## orthorhombic perovskite BaPbO₃, under uniaxial strain of -0.5% in the [100] direction
PBE results
V/N: 16.4 A^3/atom
measured: unstrained BaPbO3 (Imma): volume = 15.44 Å³/atom (diffraction)

## PtNi₂Si₆ (No. 139), under 4.5 GPa
LDA results
average DOS within approximately ±0.2 eV of the Fermi level: 0.283 states/eV per atom

## In₃GaTe₂Se₂ (No. 22), under 4.5 GPa
r2SCAN results
longest center-to-vertex distance in the Ga coordination polyhedron: 3.430 Å
volume change: -12.79 %

## BaVS₃ (No. 194), +4.5% shear deformation between [0001] and [11̄00]
SevenNet-l3i5 (machine-learned potential) results
strain energy per atom: 0.156 meV per atom
stress in shear: 0.077 GPa

## HfZrTiSiO8 (I-4m2), +2% biaxial strain in the (110) plane
MACE-MPA-0 (machine-learned potential) results
V/N: 12.1 A^3/atom

## Hf₃Zr₃Al₆C₁₀ (No. 156)
PET-OMat-S (machine-learned potential) results
V/N: 12.1 A^3/atom

## Pb₂HfRuO₆ (No. 87), biaxial ε_∥ = +2.4%, (110) plane
PBEsol results
c-axis lattice parameter: 8.266 Å
volumetric mass density: 9.873 g/cm^3
mean NN distance: 2.123 Å
shortest Hf–neighbor distance in the first coordination shell: 2.031 Å
longest center-to-vertex distance in the Hf coordination polyhedron: 2.108 Å
(110) out-of-plane strain: -1.436 %

## HfZrW₄ (No. 216)
TPSS results
average DOS within approximately ±0.2 eV of the Fermi level: 0.425 states/eV per atom

## Sn4ZnS5 (I4/mmm), at 4.5 GPa
HSE06 results
remark: doubtful: the gap is so narrow that the bands may be crossed or inverted
calculated direct band gap: 1.050 eV

## Sc₃In₂AlN₆ (No. 12), biaxial ε_∥ = -0.8%, (001) plane
PBEsol results
m_h* (harmonic average over directions): 0.708 m₀
strain energy per atom: 1.861 meV per atom
⟨σ_∥⟩ (tension positive): -3.197 GPa

## Ti₃Ta₃Ru₄Cu₂ (No. 164), biaxial ε_∥ = +2.4%, (0001) plane
optB86b-vdW results
remark: doubtful: the average over energy may be far from the value at the Fermi level itself, and can even change the other way
average DOS within approximately ±0.4 eV of the Fermi level: 0.660 states/eV per atom

## NiMoAl₁₀ (No. 149), biaxial ε_∥ = -1.5%, (0001) plane
AM05 results
average DOS within approximately ±0.4 eV of the Fermi level: 0.484 states/eV per atom
strain energy per atom: 4.512 meV per atom
⟨σ_∥⟩ (tension positive): -3.448 GPa

## Sr₂MnTeO₆ (No. 12)
r2SCAN results
net magnetization: 0.50 μ_B/atom

## TiSiC₂ (No. 156)
r²SCANh results
calculated energy gap: 1.89 eV

## Fe2CoPd (P4/mmm), -4.5% biaxial strain in the (001) plane
PET-OMat-S (machine-learned potential) results
remark: without LO-TO splitting
highest-frequency Γ mode without LO–TO splitting: 246 cm⁻¹

## W2AgPt (Pmm2)
r2SCAN results
heat of formation: 0.27 eV per atom

## MoReS₃Se, 2D sheet
PBEsol results
remark: doubtful
work function Φ: 4.59 eV

## TiNbRu₂ (No. 225)
PBEsol results
unit cell dimension a: 6.188 Å
volumetric mass density: 9.614 g/cm^3
mean NN distance: 2.679 Å

## NaCl-type AlAs
GFN1-xTB (tight binding) results
polycrystalline longitudinal sound velocity: 5.254 km/s
polycrystalline shear wave velocity: 2.703 km/s
θ_D from elastic constants: 353.6 K
measured: AlAs (F-43m): longitudinal speed of sound = 5.7 km/s (approximate, derived from GaAs/AlAs superlattice line frequencies with elastic model, along growth axis, Raman folded acoustic phonons); AlAs (sphalerite, F-43m): Debye temperature = 400 K

## GdYGe₂ (No. 38), biaxial ε_∥ = -0.5%, (100) plane
PET-OMat-S (machine-learned potential) results
strain energy per atom: 0.505 meV per atom
⟨σ_∥⟩ (tension positive): -0.702 GPa

## wurtzite BP
PBE0@PBE results
calculated direct band gap: 4.275 eV
measured: BP (F-43m): smallest direct gap = 4.25 eV (film, photo- and electroreflectance)

## rock salt LaP
MACE-MPA-0 (machine-learned potential) results
V/N: 27.8 A^3/atom
measured: volume = 27.34 Å³/atom (diffraction)

## WSeTe, 2D sheet, isotropic in-plane strain of +1.2%
r²SCAN+rVV10 results
calculated direct band gap: 1.232 eV

## 2H-GaP
PBE results
θ_D from elastic constants: 425.3 K
measured: GaP (F-43m): Debye temperature = 446 K (300 K)